DFT results

compound	space group	system	method	remark	result	experiment
orthorhombic La-Zn compound LaZn	No. 74	-	SCAN+rVV10	doubtful: it includes the strain energy of another functional's geometry	formation energy from the elements -0.32 eV per atom	LaZn (Pm-3m): formation enthalpy = -60 kJ/mol (give or take 0.053, at 298 K, by solution calorimetry in tin)
tetragonal Co₅Al₄Ge (cobalt aluminum germanide)	No. 123	+1% uniaxial strain along [001]	DFT (LDA)	-	total magnetic moment per atom 0.10 μB/atom	-
tetragonal Rb-Mg-Bi compound RbMgBi	No. 129	-	DFT-PBEsol	-	atomic volume 35.1 A^3/atom	-
triclinic NO₂	No. 2	at 2 GPa	r2SCAN+D3(BJ)	-	min. optical phonon freq. at Γ (imag. as negative) 103.0 cm-1	-
tetragonal CuGa₄AlTe₈ (copper gallium aluminum telluride)	No. 111	-	DFT (LDA)	-	Voigt–Reuss–Hill shear modulus 22.23 GPa; Young's modulus E in the Hill approximation 56.20 GPa; elastic tensor component C11 59.42 GPa; elastic tensor component C12 31.84 GPa; elastic tensor component C13 28.86 GPa; elastic tensor component C33 58.93 GPa	-
Li2GaScO4	P2/m	-	r2SCAN+D3(BJ)	-	calculated band-gap energy 4.64 eV	-
alpha-rhombohedral B	-	+1.5% uniaxial strain along [11-20]	DFT (r2SCAN)	-	static k value 9.2	unstrained B (phase not stated): static permittivity = 12 (approximate)
BaAg2GaS4	I-42m	-	MACE-MPA-0 (machine-learned potential)	-	Voigt–Reuss–Hill shear modulus 20.16 GPa; Young's modulus E in the Hill approximation 53.07 GPa; elastic tensor component C11 86.52 GPa; elastic tensor component C12 57.58 GPa; elastic tensor component C13 29.79 GPa; elastic tensor component C33 53.39 GPa	-
rhombohedral Sb₄Al₃PAs₆	No. 160	-	rev-vdW-DF2	-	DOS within ~0.4 eV of E_F 0.194 states/eV per atom	-
tetragonal Tl₂SrSnTe₄ (thallium strontium tin telluride)	No. 121	-	hybrid DFT (HSE06)	-	calculated band-gap energy 1.11 eV	-
Hf3TaNi2	Fmm2	-	SevenNet-0 (machine-learned potential)	-	compression modulus 152 GPa	-
tetragonal BaPdSnSi₂ (barium palladium tin silicide)	No. 107	+3% shear strain between [001] and [110]	hybrid DFT (HSE06)	without LO-TO splitting	highest optical phonon frequency at Γ 283 cm-1	-